First-principles data

r²SCAN predicts that CaMgIrH5 (No. 129) has a cell volume per atom of 10.3 A^3/atom.
PBEsol predicts that LiCuZr2S4 (P2/m) has a cell volume per atom of 16.4 A^3/atom.
PBE gives PdSn3 (No. 64) a magnetization M of 0.00 Bohr magnetons per atom.
r²SCAN gives Ni8Pd4Te5 (No. 87) a calculated density of 9.58 g/cm^3, an energy above the convex hull of competing phases of 133 meV/atom, an atomisation energy per atom of 3.89 eV per atom and an electronic density of states at the Fermi level N(EF) of 0.71 per eV per atom.
r²SCAN predicts that LiAsTeS (C2) has an optical dielectric constant calculated with r2SCAN of 23.77.
r²SCAN gives EuCr2Os4Si2 (No. 139) a modulus of elasticity in shear of 111 GPa and an E of 278 GPa.
r2SCAN+U gives CsMn4O8 (No. 12) a cell volume per atom of 16.2 A^3/atom.
r2SCAN+U gives CoO (No. 194) a heat of formation of -1.21 eV per atom. Experiment gives CoO (Fm-3m) a formation enthalpy of -57.5 kcal/mol, or -1.25 eV/atom (298 K, crystalline).
r²SCAN gives Cs2CuO3 (No. 12) a heat of formation of -0.89 eV per atom.
r²SCAN gives hexagonal MnSb a maximum on-site magnetic moment of 3.88 Bohr magnetons, a μ_0M_s of 1.00 T, a magnitude of the spin polarization at the Fermi level of 4 % and an energetic preference for ferromagnetism over the lowest-lying alternative ordering of 79.9 meV per magnetic atom. Measurements on it find an ordered moment of 3.3 μB (NiAs type, powder, for Mn, 293 K, magnetic form factor extrapolated to zero scattering vector, neutron diffraction) and a saturation magnetisation of 0.89 T (293 K).
r2SCAN+rVV10 gives DyBS3 (R-3) a calculated density of 4.20 g/cm^3 and an energy above the convex hull of competing phases of 170 meV/atom.
r2SCAN+rVV10 gives RbCa(OH)3 (No. 1) a cell volume per atom of 12.5 A^3/atom.
HSE06 predicts that Rb3TaS4 (No. 62) has a cell volume per atom of 33.3 A^3/atom.
r²SCAN predicts that WNiP (P4/nmm) has a magnetization M of 0.00 Bohr magnetons per atom.
r²SCAN gives LuRhBe (No. 194) a calculated density of 9.61 g/cm^3, an atomisation energy per atom of 5.17 eV per atom and an electronic density of states at the Fermi level N(EF) of 0.554 per eV per atom.
r²SCAN gives Ag2CoTe2 (Ibam) a maximum on-site magnetic moment of 1.91 Bohr magnetons, a μ_0M_s of 0.00 T, a magnitude of the spin polarization at the Fermi level of 0.0 % and an energetic preference for ferromagnetism over the lowest-lying alternative ordering of -36 meV per magnetic atom.
HSEsol predicts that Li2CdSnSe4 (No. 31) has a cell volume per atom of 25.5 A^3/atom. Measurements on Li2CdSnSe4 (Pna21) find a volume of 25.80 Å³/atom (293 K, diffraction).
r²SCAN predicts that Ni5Be4P (No. 83) has a magnetization M of 0.00 Bohr magnetons per atom.
r²SCAN predicts that TiBe2CN (No. 164) has a heat of formation of -0.87 eV per atom.
r²SCAN predicts that NaLiMg2F6 (No. 26) has a heat of formation of -3.52 eV per atom.
r2SCAN+rVV10 predicts that CsSnF3 (No. 63) has a heat of formation of -2.73 eV per atom.
r²SCAN predicts that CeRuTe (No. 216) has a cell volume per atom of 23.6 A^3/atom.
HSE06 predicts that Tl2WO4 (P-3m1) has a calculated electronic band gap of 4.19 eV.
r²SCAN gives Lu3BiO6 (No. 36) a magnetization M of 0.00 Bohr magnetons per atom.